{"compound": "TlO4I", "space_group": "F-43m, no. 216", "method": "DFT-r2SCAN", "formation energy [eV/atom]": -0.08}
{"compound": "ordered GaTe0.25Se0.25S0.5", "space_group": "R3m, no. 160", "method": "SevenNet-0+D3(BJ) (machine-learned potential)", "formation energy [eV/atom]": -0.54}
{"compound": "Chevrel-phase NaMo6Se8", "method": "BLYP", "density of states within about 0.4 eV of the Fermi level [states/eV per atom]": 0.551}
{"compound": "KLaRu2O6", "space_group": "I-42m, no. 121", "method": "LAK", "remark": "doubtful: it includes the strain energy of another functional's geometry", "formation energy [eV/atom]": -2.05}
{"compound": "ordered Hf0.5Zr0.5SiO4", "space_group": "I-4m2, no. 119", "method": "PBE0@PBE", "calculated band gap [eV]": 7.57}
{"compound": "yttrium cobaltite", "space_group": "R-3c, no. 167", "method": "PET-OMat-S (machine-learned potential)", "remark": "without LO-TO splitting", "highest zone-center phonon frequency [cm-1]": 627}
{"compound": "umangite (Cu3Se2)", "system": "+1% biaxial strain in the (001) plane", "method": "PBE+D4", "density of states within about 0.2 eV of the Fermi level [states/eV per atom]": 0.839}
{"compound": "strontium chloride", "space_group": "Pnnm, no. 58", "method": "WC", "lowest optical phonon at the zone centre (negative if imaginary) [cm⁻¹]": 13.66}
{"compound": "Al3B5N8", "space_group": "Imm2", "system": "at 4.5 GPa", "method": "DFT-r2SCAN", "calculated smallest direct gap [eV]": 2.679}
{"compound": "tetragonal rutile tin dioxide", "system": "started as rutile", "measured": "shear modulus 101.8 GPa (single crystal, average of measured elastic constants), Young's modulus 263 GPa (298 K), C11 261.7 GPa (single crystal), C12 177.2 GPa (single crystal), C13 155.5 GPa (cassiterite (rutile structure), 298 K), C33 449.6 GPa (single crystal)", "method": "DFT (LDA)", "shear modulus (Hill average) [GPa]": 73.60, "Young's modulus (Hill average) [GPa]": 195.4, "elastic constant C11 [GPa]": 208.4, "elastic constant C12 [GPa]": 174.0, "elastic constant C13 [GPa]": 144.6, "elastic constant C33 [GPa]": 400.0}
{"compound": "Mg2TiSiO6", "space_group": "R-3, no. 148", "system": "R-3 order with 100% unlike pairs", "method": "DFT (LDA)", "remark": "doubtful: it includes the strain energy of another functional's geometry", "energy relative to the R3 order [meV/atom]": 9.546}
{"compound": "RuNi3Ge3Si", "space_group": "Pm, no. 6", "method": "DFT-PBEsol", "density of states within about 0.2 eV of the Fermi level [states/eV per atom]": 0.271}
{"compound": "titanium aluminide", "space_group": "Pnma, no. 62", "measured": "TiAl (δ): formation enthalpy -73.9 kJ/mol", "method": "PET-OMAD-S (machine-learned potential)", "formation energy [eV/atom]": -0.37}
{"compound": "dolomite-type SrB2SnO6", "measured": "volume 11.82 Å³/atom (diffraction)", "method": "MACE-MPA-0 (machine-learned potential)", "volume [Å³/atom]": 12.3}
{"compound": "Li2GeTeO6", "space_group": "R3, no. 146", "measured": "band gap 4.65 eV (powder, diffuse reflectance)", "method": "HSE06@PBE", "calculated band gap [eV]": 3.13}
{"compound": "CsSnBr2I", "space_group": "Amm2, no. 38", "system": "-2% uniaxial strain along [001]", "method": "DFT-PBEsol", "lattice constant a [Å]": 6.189, "lattice constant b [Å]": 8.237, "lattice constant c [Å]": 7.973, "density [g/cm³]": 4.399, "mean distance to the nearest neighbour [Å]": 3.135, "shortest distance from Cs to its first shell of neighbours [Å]": 3.986}
{"compound": "TaNb2WGe4", "space_group": "R3m", "method": "DFT-PBE", "volume [Å³/atom]": 18.0}
{"compound": "LiFe2ZnAs2", "space_group": "P4mm, no. 99", "system": "+1% uniaxial strain along [001]", "method": "DFT-PBE", "mean transverse strain [%]": -0.238}
{"compound": "Ag3Au3Sn2", "space_group": "Pm, no. 6", "method": "revPBE", "remark": "doubtful: it includes the strain energy of another functional's geometry", "formation energy [eV/atom]": 0.01}
{"compound": "wurtzite beryllium oxide", "space_group": "P63mc, no. 186", "system": "+1.6% uniaxial strain along [0001]", "method": "DFT-PBEsol", "energy relative to the unstrained cell [meV/atom]": 2.284, "uniaxial stress, positive in tension [GPa]": 7.016}
{"compound": "MoAg", "space_group": "Cmmm, no. 65", "system": "+2.25% shear strain between [010] and [100]", "method": "PET-MAD-S 1.6 (machine-learned potential)", "energy relative to the unstrained cell [meV/atom]": 2.345, "shear stress [GPa]": 2.028}
{"compound": "Li2NbBiO6", "space_group": "R3, no. 146", "method": "PW91", "hole mass (harmonic mean over directions) [m_e]": 2.124}
{"compound": "ordered Ga0.4Al0.6P0.6As0.4", "space_group": "Cm, no. 8", "system": "-4.5% biaxial strain in the (100) plane, other dimensions held", "method": "DFT (LDA)", "calculated band gap [eV]": 0.85}
{"compound": "In2AlAs3", "space_group": "Imm2, no. 44", "system": "on the lattice of In2AlP3", "method": "revPBE", "calculated smallest direct gap [eV]": 1.057}
{"compound": "CSi3", "space_group": "P3m1, no. 156", "system": "+1% uniaxial strain along [0001]", "method": "PET-OMAD-S (machine-learned potential)", "lowest optical phonon at the zone centre (negative if imaginary) [cm⁻¹]": 175.2}
{"compound": "AgIn2", "space_group": "I4/mmm, no. 139", "method": "WC", "remark": "doubtful: it includes the strain energy of another functional's geometry", "formation energy [eV/atom]": 0.01}
{"compound": "strontium aluminum niobate", "space_group": "P4/mmm, no. 123", "method": "SevenNet-l3i5 (machine-learned potential)", "volume [Å³/atom]": 12.5}
{"compound": "YAuTi2O6", "space_group": "Pmn21", "method": "SevenNet-0 (machine-learned potential)", "volume [Å³/atom]": 12.4}
{"compound": "InGa2Sb3", "space_group": "P3m1, no. 156", "method": "PW91", "remark": "doubtful: it includes the strain energy of another functional's geometry", "formation energy [eV/atom]": -0.15}
{"compound": "stishovite (silica)", "space_group": "P42/mnm, no. 136", "system": "+4.5% shear strain between [001] and [110]", "measured": "unstrained SiO2 (P42/mnm): optical gap 8.75 eV (single crystal, 290 K, optical absorption threshold)", "method": "DFT-PBE", "calculated band gap [eV]": 4.98}
{"compound": "CsRb5Au2Ge8", "space_group": "Pmm2", "system": "-1.6% biaxial strain in the (001) plane", "method": "DFT-PBEsol", "lattice constant a [Å]": 6.837, "lattice constant b [Å]": 12.11, "lattice constant c [Å]": 6.127, "density [g/cm³]": 5.024, "mean distance to the nearest neighbour [Å]": 2.874, "shortest distance from Cs to its first shell of neighbours [Å]": 3.508}
{"compound": "sodium iron trifluoride", "space_group": "Cmcm, no. 63", "system": "spins alternating (001) planes", "measured": "NaFeF3 (Pnma): ordered moment 4.246 μB (for Fe, 2 K, neutron powder diffraction)", "method": "PW91", "largest spin moment on one atom [μB]": 3.658}